Simulation summary

[r²SCAN] Tm2OS2 in P21/c: electron m* (∥ b) = 1.3 m₀, conduction-band effective mass at 20° from [101̄] = 2.9 m₀, conduction-band effective mass at 9° from [101] = 8.0 m₀
[r²SCAN] YAg2Au4Al in R-3m: width of the hyperbolic region = 0.00 eV, interband ε2 averaged over 800–2500 nm = 45
[r²SCAN] CsCrUO₆(OH)·H₂O in P2₁/c, No. 14: volume = 15.3 Å³/atom [experimental value: volume 15.07 Å³/atom (296 K, diffraction)]
[r2SCAN+rVV10] K₃PbNp₃S₈ in R3̄m, No. 166: Js = 0.28 T, spin polarization at the Fermi level = 100 %
[r2SCAN+rVV10] La₄Bi₂AsS in Imma, No. 74: optical reflectivity R at 450 nm = 36 %, optical reflectivity R at 550 nm = 33 %, optical reflectivity R at 633 nm = 32 %, optical reflectivity R at 650 nm = 32 %
[r2SCAN+rVV10] Ba₂GeAs₂ in P2₁/c, No. 14: occupation n_5p per Ba atom = 6.0, centroid of the occupied Ba 5p PDOS (E_VBM = 0) = -13.36 eV, occupation n_4s per Ge atom = 1.4, centroid of the occupied Ge 4s PDOS (E_VBM = 0) = -8.78 eV, occupation n_4p per Ge atom = 2.8, occupation n_4s per As atom = 1.7
[HSE06] silver metaborate (AgBO₂) in I4̄2d, No. 122: computed smallest direct band-gap energy Eg,dir = 3.34 eV, computed band gap including spin-orbit coupling = 2.81 eV
[r2SCAN shifted to the HSE06 gap] potassium monouranate (K₂UO₄) in Pbam, No. 55: long-wavelength index of refraction = 1.82, electronic dielectric constant = 3.31, n(589 nm) = 1.86, zero-frequency electronic birefringence Δn(0) = 0.174, birefringence at 589 nm = 0.200, Vd = 30
[r²SCAN] Mg₃Pd₄Ga in I4/mmm, No. 139: occupation n_4d per Pd atom = 9.6, EF-referenced center of mass of the occupied Pd 4d partial DOS = -3.41 eV, occupation n_4s per Ga atom = 1.3, EF-referenced center of mass of the occupied Ga 4s partial DOS = -7.08 eV, occupation n_4p per Ga atom = 2.6, EF-referenced center of mass of the occupied Ga 4p partial DOS = -3.53 eV
[r²SCAN] Ca2ScIn3 in Cmmm: mean Bader atomic volume of calcium = 15.1 Å³, mean Bader atomic volume of scandium = 14.3 Å³, mean Bader atomic volume of indium = 37.3 Å³
[r²SCAN] ScMgZr in P4/nmm, No. 129: ΔEf = -0.02 eV atom⁻¹
[r2SCAN+rVV10 shifted to the HSE06 gap] OsSe₂Cl₁₂ in Fdd2, No. 43: long-wavelength index of refraction = 2.26, electronic dielectric constant = 5.09, n(589 nm) = 2.44, zero-frequency electronic birefringence Δn(0) = 0.044, birefringence at 589 nm = 0.083, direct absorption onset at α = 1 μm⁻¹ = 1.51 eV
[r²SCAN] Nb2NiP in P21/m: absorptive part of the interband relative permittivity at 3 eV = 19, absorptive part of the interband relative permittivity at 5 eV = 13
[r²SCAN] CaTa₄Se₈ in R3̄m, No. 166: ΔEf = -1.02 eV atom⁻¹
[r2SCAN+rVV10] TaBS in P3̄m1, No. 164: unscreened plasma frequency = 2.98 eV, vF,rms = 5.44 ×10⁵ m/s, ρ0 × λ = 35.9 ×10⁻¹⁶ Ω m², smallest intraband plasma frequency = 0.62 eV, largest principal value of ωp = 3.63 eV, ρλ product along the best axis = 24.2 ×10⁻¹⁶ Ω m²
[r²SCAN] NbNi₄Ag in F4̄3m, No. 216: volume = 12.4 Å³/atom
[r²SCAN] Zr₂AsTe in P6₃/mmc, No. 194: unsigned quadrupole coupling constant (QCC) of As = 16.3 MHz, highest As NQR frequency = 8.16 MHz, principal EFG component Vzz at the Te site = 2.80 ×10²¹ V/m², (Vxx − Vyy)/Vzz at the Te site = 0.00
[r²SCAN] Ni2GaAl in P4/mmm: occupation n_3d per Ni atom = 8.9, EF-referenced center of mass of the occupied Ni 3d partial DOS = -2.31 eV, occupation n_4s per Ga atom = 1.1, EF-referenced center of mass of the occupied Ga 4s partial DOS = -7.92 eV, occupation n_4p per Ga atom = 2.4, EF-referenced center of mass of the occupied Ga 4p partial DOS = -4.75 eV
[r²SCAN] LaNiAl₉ in P6₃/mmc, No. 194 (remark: metallic, and in good metals electrons carry most of the heat): B/G ratio = 2.59, longitudinal speed of sound = 5.92 km/s, shear-wave speed cs = 2.99 km/s, average sound velocity = 3.35 km/s, TD = 383 K, minimum lattice thermal conductivity = 0.98 W/mK
[r²SCAN] Hf₄Co₃Cu in Pmm2, No. 25: ΔEf = -0.26 eV atom⁻¹
[r²SCAN] Sc3Ru2Pd in P4/mmm: average QTAIM charge of Sc = 1.51 e, average QTAIM charge of Ru = -1.60 e, average QTAIM charge of Pd = -1.35 e
[r²SCAN] CuAl in P4/nmm, No. 129: volume-normalised absorption cross-section of a small spherical particle in water over 400–700 nm = 8.3 μm²/μm³, volume-normalised absorption cross-section of a small spherical particle in water over 700–1350 nm = 3.1 μm²/μm³
[r²SCAN] InNb₃S₆ in P6₃/mcm, No. 193: volume-normalised absorption cross-section of a small spherical particle in water over 400–700 nm = 8.2 μm²/μm³, volume-normalised absorption cross-section of a small spherical particle in water over 700–1350 nm = 5.6 μm²/μm³
[r²SCAN] silicon(IV) oxide (SiO₂) in C222₁, No. 20: average QTAIM charge of Si = 3.37 e, average QTAIM charge of O = -1.69 e